Relaxed structures from a DFT study of Ce on W's site in WS2 (P63/mmc)

They can include metastable forms and reference structures, such as a clean host or a free molecule. Learned potentials proposed many of the starting structures, and made any amorphous part.

A periodic cell (CeS36W17, net moment 2 μB), relaxed in HSE06 with forces of up to 0.10 eV/Å left:
54
Lattice="9.5115 0 0 4.7557 8.2372 0 0 0 12.4942" pbc="T T T"
S 1.767 0.814 1.498
S 7.763 0.824 1.5
S 4.767 0.896 1.538
S 9.512 3.873 1.498
S 7.943 6.421 1.544
S 11.085 6.431 1.54
S 3.149 3.652 1.595
S 6.347 3.664 1.589
S 4.758 6.409 1.588
W 3.254 1.779 3.12
W 6.271 1.807 3.12
Ce 9.514 1.83 3.117
W 4.745 4.567 3.12
W 7.906 4.657 3.12
W 11.093 4.674 3.12
W 6.394 7.265 3.12
W 9.51 7.322 3.12
W 12.632 7.275 3.12
S 3.149 3.652 4.646
S 1.765 0.815 4.74
S 7.765 0.824 4.738
S 4.768 0.895 4.703
S 6.347 3.664 4.651
S 9.513 3.87 4.74
S 4.759 6.409 4.652
S 7.943 6.42 4.697
S 11.085 6.431 4.701
S 3.171 1.83 7.82
S 6.341 1.831 7.82
S 9.512 1.83 7.819
S 4.755 4.576 7.819
S 7.925 4.575 7.821
S 11.097 4.576 7.82
S 6.34 7.322 7.821
S 9.511 7.323 7.821
S 12.682 7.322 7.82
W 1.59 0.92 9.368
W 4.761 0.921 9.368
W 7.932 0.92 9.367
W 3.175 3.666 9.367
W 6.345 3.665 9.368
W 9.517 3.666 9.367
W 4.76 6.411 9.367
W 7.931 6.411 9.367
W 11.102 6.411 9.367
S 3.171 1.831 10.915
S 6.341 1.831 10.915
S 9.511 1.831 10.916
S 4.755 4.576 10.915
S 7.925 4.576 10.913
S 11.097 4.577 10.914
S 6.34 7.321 10.914
S 9.512 7.322 10.914
S 12.682 7.322 10.915

A periodic cell (CeS36W17), relaxed in DD-RSH-CAM:
54
Lattice="9.5115 0 0 4.7557 8.2372 0 0 0 12.4942" pbc="T T T"
S 1.755 0.825 1.506
S 7.752 0.818 1.497
S 9.515 3.851 1.509
S 4.753 0.91 1.568
S 3.178 3.669 1.585
S 6.352 3.667 1.589
S 4.764 6.419 1.59
S 7.945 6.419 1.559
S 11.087 6.412 1.565
W 3.209 1.815 3.121
W 6.284 1.809 3.12
Ce 9.494 1.813 3.115
W 4.758 4.578 3.12
W 7.923 4.638 3.119
W 11.099 4.619 3.119
W 6.393 7.287 3.12
W 9.508 7.32 3.121
W 12.632 7.283 3.121
S 1.75 0.827 4.731
S 7.757 0.819 4.74
S 4.754 0.91 4.674
S 3.177 3.669 4.656
S 6.352 3.667 4.651
S 9.515 3.848 4.727
S 4.764 6.419 4.651
S 7.945 6.418 4.682
S 11.087 6.41 4.675
S 3.171 1.828 7.818
S 6.341 1.829 7.818
S 9.512 1.829 7.817
S 4.756 4.575 7.818
S 7.926 4.575 7.818
S 11.097 4.575 7.817
S 6.342 7.322 7.819
S 9.513 7.322 7.817
S 12.682 7.321 7.818
W 1.591 0.921 9.369
W 4.761 0.92 9.368
W 7.931 0.92 9.368
W 3.175 3.666 9.368
W 6.346 3.666 9.368
W 9.517 3.666 9.366
W 4.761 6.411 9.367
W 7.932 6.412 9.368
W 11.101 6.412 9.367
S 3.17 1.832 10.919
S 6.34 1.831 10.918
S 9.511 1.832 10.918
S 4.755 4.577 10.918
S 7.927 4.577 10.916
S 11.095 4.578 10.917
S 6.34 7.323 10.918
S 9.512 7.323 10.918
S 12.681 7.323 10.917

A periodic cell (CeS36W17, charge -1, net moment 1 μB), relaxed in DD-RSH-CAM:
54
Lattice="9.5115 0 0 4.7557 8.2372 0 0 0 12.4942" pbc="T T T"
S 1.752 0.828 1.494
S 7.754 0.82 1.488
S 9.515 3.849 1.496
S 4.753 0.91 1.561
S 3.18 3.67 1.583
S 6.35 3.667 1.585
S 4.763 6.418 1.586
S 7.943 6.418 1.558
S 11.087 6.411 1.561
W 3.211 1.818 3.12
W 6.283 1.812 3.12
Ce 9.499 1.817 3.117
W 4.761 4.58 3.12
W 7.921 4.633 3.12
W 11.103 4.618 3.12
W 6.388 7.287 3.12
W 9.508 7.321 3.12
W 12.635 7.281 3.12
S 1.75 0.828 4.744
S 4.753 0.909 4.68
S 3.18 3.669 4.658
S 6.351 3.667 4.655
S 9.516 3.846 4.742
S 4.763 6.417 4.655
S 7.943 6.417 4.682
S 11.088 6.41 4.68
S 7.757 0.82 4.75
S 3.171 1.831 7.817
S 6.34 1.831 7.817
S 9.511 1.83 7.815
S 4.756 4.576 7.815
S 7.925 4.576 7.817
S 11.097 4.576 7.816
S 6.341 7.322 7.818
S 9.512 7.322 7.817
S 12.682 7.322 7.816
W 1.59 0.92 9.368
W 4.76 0.92 9.368
W 7.931 0.92 9.368
W 3.176 3.666 9.368
W 6.345 3.666 9.368
W 9.516 3.665 9.367
W 4.76 6.41 9.367
W 7.931 6.411 9.367
W 11.101 6.411 9.367
S 3.171 1.831 10.919
S 6.341 1.831 10.919
S 9.511 1.831 10.92
S 4.756 4.576 10.92
S 7.926 4.576 10.917
S 11.097 4.577 10.918
S 6.34 7.321 10.918
S 9.512 7.322 10.918
S 12.682 7.322 10.918

A periodic cell (CeS36W17, charge -2), relaxed in DD-RSH-CAM:
54
Lattice="9.5115 0 0 4.7557 8.2372 0 0 0 12.4942" pbc="T T T"
S 1.756 0.83 1.476
S 7.756 0.822 1.477
S 9.519 3.851 1.476
S 4.757 0.908 1.555
S 3.177 3.668 1.586
S 6.345 3.669 1.582
S 4.761 6.412 1.582
S 7.936 6.414 1.566
S 11.089 6.415 1.557
W 3.217 1.814 3.12
W 6.285 1.82 3.119
Ce 9.501 1.822 3.113
W 4.761 4.582 3.119
W 7.919 4.618 3.119
W 11.101 4.623 3.119
W 6.374 7.293 3.119
W 9.511 7.322 3.12
W 12.644 7.28 3.12
S 4.758 0.908 4.686
S 3.179 3.669 4.651
S 6.344 3.669 4.654
S 4.762 6.411 4.655
S 7.935 6.413 4.673
S 11.09 6.414 4.683
S 1.748 0.832 4.758
S 7.763 0.823 4.757
S 9.518 3.844 4.758
S 3.171 1.831 7.82
S 6.341 1.831 7.82
S 9.511 1.831 7.819
S 4.756 4.577 7.817
S 7.925 4.576 7.82
S 11.097 4.577 7.819
S 6.34 7.322 7.82
S 9.511 7.322 7.82
S 12.682 7.324 7.819
W 1.59 0.92 9.369
W 4.76 0.92 9.369
W 7.931 0.92 9.369
W 3.176 3.665 9.369
W 6.343 3.665 9.369
W 9.516 3.666 9.369
W 4.759 6.409 9.369
W 7.929 6.41 9.369
W 11.102 6.411 9.368
S 3.171 1.83 10.919
S 6.342 1.83 10.919
S 9.512 1.831 10.919
S 4.756 4.576 10.921
S 7.926 4.575 10.917
S 11.098 4.576 10.918
S 6.34 7.321 10.918
S 9.512 7.321 10.917
S 12.683 7.322 10.918

A periodic cell (CeS36W17, net moment 2 μB), relaxed in DD-RSH-CAM:
54
Lattice="9.5115 0 0 4.7557 8.2372 0 0 0 12.4942" pbc="T T T"
S 1.766 0.816 1.494
S 7.764 0.825 1.495
S 4.768 0.897 1.536
S 9.514 3.87 1.494
S 7.943 6.42 1.546
S 11.086 6.432 1.539
S 3.149 3.652 1.591
S 6.347 3.665 1.587
S 4.759 6.41 1.587
W 3.252 1.779 3.121
W 6.274 1.806 3.12
Ce 9.512 1.829 3.118
W 4.743 4.567 3.12
W 7.91 4.651 3.12
W 11.091 4.672 3.12
W 6.393 7.27 3.12
W 9.51 7.322 3.12
W 12.631 7.279 3.12
S 3.149 3.652 4.649
S 1.764 0.817 4.745
S 7.766 0.825 4.744
S 4.769 0.897 4.705
S 6.347 3.665 4.652
S 9.514 3.868 4.744
S 4.76 6.41 4.654
S 7.942 6.419 4.695
S 11.086 6.431 4.702
S 3.171 1.83 7.819
S 6.341 1.83 7.818
S 9.511 1.83 7.817
S 4.755 4.575 7.817
S 7.924 4.575 7.819
S 11.097 4.576 7.818
S 6.34 7.321 7.819
S 9.511 7.322 7.819
S 12.682 7.321 7.818
W 1.59 0.92 9.368
W 4.761 0.92 9.368
W 7.932 0.92 9.367
W 3.176 3.666 9.367
W 6.345 3.665 9.368
W 9.517 3.665 9.367
W 4.76 6.41 9.367
W 7.931 6.411 9.367
W 11.102 6.411 9.367
S 3.17 1.831 10.917
S 6.34 1.831 10.917
S 9.511 1.831 10.918
S 4.755 4.576 10.918
S 7.925 4.576 10.915
S 11.096 4.577 10.916
S 6.339 7.321 10.916
S 9.511 7.322 10.916
S 12.682 7.322 10.917
